{"compound": "hcp Cd", "system": "-4.5% (0001) biaxial strain", "method": "PBEsol", "mean atomic volume [Å^3/atom]": 19.8, "measured": "unstrained Cd (P63/mmc): volume 21.59 Å³/atom (diffraction)"}
{"compound": "monoclinic Nb2O9Pb3Sn", "space_group": "Pm", "method": "HSE06", "calculated smallest direct gap [eV]": 3.106}
{"compound": "ZrRe2O8", "space_group": "P-3m1", "method": "LDA", "mean atomic volume [Å^3/atom]": 15.9}
{"compound": "rhombohedral AgCu2Sn", "space_group": "R-3m", "system": "under an applied pressure of 1.5 GPa", "method": "PBEsol", "D(E) averaged from about 0.2 eV below to about 0.2 eV above E_F [states/eV per atom]": 0.225}
{"compound": "monoclinic Bi4BrNO4", "space_group": "C2/m", "method": "HSE06", "calculated smallest direct gap [eV]": 1.240}
{"compound": "Ge2ZrTiO6", "space_group": "P4mm", "method": "PBEsol", "average electron effective mass [m_e]": 0.44}
{"compound": "trigonal GaInN2", "space_group": "P3m1", "method": "PBEsol+D3", "mean atomic volume [Å^3/atom]": 13.4}
{"compound": "tetragonal HfO6Sr2Zr", "space_group": "P4/mmm", "method": "PBE", "average electron effective mass [m_e]": 0.52}